Simulation summary

ScZnCrO4 [Imma], neutral Cr-on-Sc antisite, 28-atom cell | PBE0 | calculated largest energy gap near the Fermi level: 4.974 eV | calculated highest occupied to lowest unoccupied eigenvalue gap: 4.974 eV | net μ$_{spin}$ per cell: 3 Bohr magnetons | largest atomic spin magnetic moment: 2.626 Bohr magnetons
CdSn$_5$O$_6$ [P1], Al on the Sn site (Al$_{\mathrm{Sn}}$) (site 3 of 5), site fraction 1/15 | HSE06+D3(BJ) | calculated largest energy gap near the Fermi level: 0.792 eV | calculated highest occupied to lowest unoccupied eigenvalue gap: 0.000 eV
SnGe$_3$SeTe$_3$ [Pm] | HSE12 | calculated largest energy gap near the Fermi level: 0.704 eV | calculated highest occupied to lowest unoccupied eigenvalue gap: 0.704 eV
scheelite-type hafnium germanate | evGW0@PBEsol | calculated largest energy gap near the Fermi level: 6.572 eV | calculated highest occupied to lowest unoccupied eigenvalue gap: 6.572 eV
CdZn$_5$S$_2$Se$_4$ [P3m1] | DFT-LDA | calculated largest energy gap near the Fermi level: 0.986 eV | calculated highest occupied to lowest unoccupied eigenvalue gap: 0.986 eV
AgCu$_2$BiF$_8$ [I-4], neutral vacant Cu site (Va$_{\mathrm{Cu}}$) (site 1 of 2), cell size N$_{atoms}$ = 24 | HSEsol (remark: doubtful) | calculated largest energy gap near the Fermi level: 2.342 eV
1T-hafnium diselenide [P-3m1], Te on the Hf site (Te$_{\mathrm{Hf}}$), with 25% tellurium | TASK | calculated largest energy gap near the Fermi level: 1.715 eV | calculated highest occupied to lowest unoccupied eigenvalue gap: 1.715 eV; vs observed: undoped HfSe2 (P-3m1): band gap = 1.13 eV
2H-BaNiO3 [P63/mmc], Ti substituting for Ni, 1 in 6 | HISS | calculated largest energy gap near the Fermi level: 3.799 eV | calculated highest occupied to lowest unoccupied eigenvalue gap: 3.799 eV
ZrSSe [P63mc] | HSE06+D3(BJ) | calculated largest energy gap near the Fermi level: 1.422 eV | calculated highest occupied to lowest unoccupied eigenvalue gap: 1.422 eV; vs observed: ZrSSe (alloy, P-3m1): band gap = 1.32 eV (optical absorption)
chalcopyrite AgAlSe2 [I-42d], Ni substituting for Ag, 1 in 8 | hybrid DFT (HSE06) | calculated largest energy gap near the Fermi level: 1.994 eV | calculated highest occupied to lowest unoccupied eigenvalue gap: 1.994 eV | net μ$_{spin}$ per cell: 1 Bohr magnetons | largest atomic spin magnetic moment: 0.932 Bohr magnetons; vs observed: undoped AgAlSe2 (I-42d): band gap = 2.55 eV
černýite (copper cadmium tin sulfide), Lu on the Sn site (Lu$_{\mathrm{Sn}}$), site fraction 1/4 | hybrid DFT (HSE06) (remark: doubtful) | calculated largest energy gap near the Fermi level: 1.238 eV; vs observed: undoped Cu2CdSnS4 (I-42m): band gap = 1.37 eV
Ca$_2$PtO$_4$ [Pbam], neutral Pt-on-Ca antisite defect (Pt$_{\mathrm{Ca}}$), cell size N$_{atoms}$ = 28 | r2SCAN0 | calculated largest energy gap near the Fermi level: 3.214 eV | calculated highest occupied to lowest unoccupied eigenvalue gap: 3.214 eV
w-boron nitride [P6$_3$mc], Cr on the B site (Cr$_{\mathrm{B}}$), site fraction 1/24 | DD-RSH-CAM (remark: doubtful) | calculated largest energy gap near the Fermi level: 4.453 eV; vs observed: undoped BN (phase not stated): band gap = 6.4 eV (300 K, indirect)
InGa4AlP6 [Pmm2] | DFT (PBEsol) | calculated largest energy gap near the Fermi level: 1.379 eV | calculated highest occupied to lowest unoccupied eigenvalue gap: 1.379 eV
Hf3Zr2SSe9 [P3m1], neutral Zr-on-Hf antisite (site 1 of 3), 45-atom cell | r2SCAN+D3(BJ)-ATM | calculated largest energy gap near the Fermi level: 0.673 eV | calculated highest occupied to lowest unoccupied eigenvalue gap: 0.673 eV
Sc5Al3N8 [P2/m], P substituting for N (site 2 of 4), 1 in 16 | hybrid DFT (HSE06) | calculated largest energy gap near the Fermi level: 0.754 eV | calculated highest occupied to lowest unoccupied eigenvalue gap: 0.754 eV
Ba3W2O9 [R-3m], Sr substituting for Ba (site 1 of 2), 1 in 12 | r2SCAN+SOC | calculated largest energy gap near the Fermi level: 3.096 eV | calculated highest occupied to lowest unoccupied eigenvalue gap: 3.096 eV
Cs$_2$SrCdAs$_2$ [P-4m2], P on the As site (P$_{\mathrm{As}}$), site fraction 1/16 | DFT (r2SCAN) | calculated largest energy gap near the Fermi level: 1.007 eV | calculated highest occupied to lowest unoccupied eigenvalue gap: 1.007 eV
Sc$_2$GeO$_5$ [C2/c], neutral vacant O site (Va$_{\mathrm{O}}$) (site 5 of 8), cell size N$_{atoms}$ = 48 | HISS | calculated largest energy gap near the Fermi level: 5.041 eV | calculated highest occupied to lowest unoccupied eigenvalue gap: 5.041 eV
Rb$_2$P$_3$ [Fmmm], neutral vacant P site (Va$_{\mathrm{P}}$) (site 2 of 2), cell size N$_{atoms}$ = 30 | hybrid DFT (HSE06) (remark: doubtful) | calculated largest energy gap near the Fermi level: 0.645 eV
BaBiSe$_3$ [P-1], S on the Se site (S$_{\mathrm{Se}}$) (5-fold site), site fraction 1/18 | DFT (r2SCAN) | calculated largest energy gap near the Fermi level: 1.251 eV | calculated highest occupied to lowest unoccupied eigenvalue gap: 1.251 eV; vs observed: undoped BaBiSe3 (orthorhombic BaBiSe3 type, P212121): band gap = 0.9 eV (powder, 300 K, diffuse reflectance)
wurtzite indium nitride, Mo on the In site (Mo$_{\mathrm{In}}$), site fraction 1/18 | hybrid DFT (HSE06) (remark: doubtful: the moment doesn't fit the electron count, so bands are partly filled on this k-mesh) | calculated largest energy gap near the Fermi level: 0.837 eV | calculated highest occupied to lowest unoccupied eigenvalue gap: 0.000 eV | net μ$_{spin}$ per cell: 2 Bohr magnetons | largest atomic spin magnetic moment: 1.572 Bohr magnetons; vs observed: undoped InN (P63mc): band gap = 0.69 eV
8H-SiC [P63mc], Pb substituting for Si (site 2 of 4), 3.12% Pb | DFT (r2SCAN) | calculated largest energy gap near the Fermi level: 1.837 eV | calculated highest occupied to lowest unoccupied eigenvalue gap: 1.837 eV; vs observed: undoped SiC (8H, P63mc): band gap = 2.86 eV (indirect, exciton gap)
Li$_5$AlS$_4$ [P2$_1$/m], neutral Al self-interstitial (Al$_{\mathrm{i}}$), cell size N$_{atoms}$ = 40 | PBEsol+D3 | calculated largest energy gap near the Fermi level: 1.574 eV | calculated highest occupied to lowest unoccupied eigenvalue gap: 0.000 eV
wurtzite indium arsenide, Ir on the In site (Ir$_{\mathrm{In}}$), site fraction 1/18 | hybrid DFT (HSE06) | calculated largest energy gap near the Fermi level: 0.418 eV | calculated highest occupied to lowest unoccupied eigenvalue gap: 0.000 eV; vs observed: InAs (wurtzite, P63mc): band gap = 0.48 eV (nanostructure, 10 K, polarized photocurrent spectroscopy)
BaGa$_4$O$_7$ [Pmn2$_1$] | hybrid DFT (HSE06) | calculated largest energy gap near the Fermi level: 4.640 eV | calculated highest occupied to lowest unoccupied eigenvalue gap: 4.640 eV
Cu2HfSe3 [P21/m], neutral Cu-on-Hf antisite, 24-atom cell | SCAN0 (remark: doubtful: a missing or small moment may come from starting with too little spin, or none) | calculated largest energy gap near the Fermi level: 0.872 eV | calculated highest occupied to lowest unoccupied eigenvalue gap: 0.000 eV | net μ$_{spin}$ per cell: 0.000 Bohr magnetons | largest atomic spin magnetic moment: 0.000 Bohr magnetons
Cu2CdSiSSe3 [Cm] | B3LYP | calculated largest energy gap near the Fermi level: 1.975 eV | calculated highest occupied to lowest unoccupied eigenvalue gap: 1.975 eV
Pb2Cd2S3Te [P1], neutral S vacancy (site 2 of 3), 32-atom cell | hybrid DFT (HSE06) (remark: doubtful) | calculated largest energy gap near the Fermi level: 0.554 eV
Ga4P3As [Cc], N substituting for P (site 1 of 3), 1 in 12 | TPSSh | calculated largest energy gap near the Fermi level: 0.683 eV | calculated highest occupied to lowest unoccupied eigenvalue gap: 0.683 eV; vs observed: GaP0.75As0.25 (alloy, F-43m): band gap = 2.12 eV (300 K, indirect, single-crystal epitaxial film, optical measurement)
chalcopyrite cadmium germanium phosphide [I-42d], Cl on the P site (Cl$_{\mathrm{P}}$), site fraction 1/16 | hybrid DFT (HSE06) | calculated largest energy gap near the Fermi level: 1.172 eV | calculated highest occupied to lowest unoccupied eigenvalue gap: 1.172 eV; vs observed: undoped CdGeP2 (chalcopyrite, I-42d): band gap = 1.72 eV (298 K, direct)
monoclinic MnCO3 [P2/c, #13], B_{C}, site fraction 1/6 | hybrid DFT (HSE06) (remark: not the ground state) | calculated largest energy gap near the Fermi level: 1.981 eV | calculated highest occupied to lowest unoccupied eigenvalue gap: 1.337 eV | net μ$_{spin}$ per cell: 29 Bohr magnetons | largest atomic spin magnetic moment: 4.483 Bohr magnetons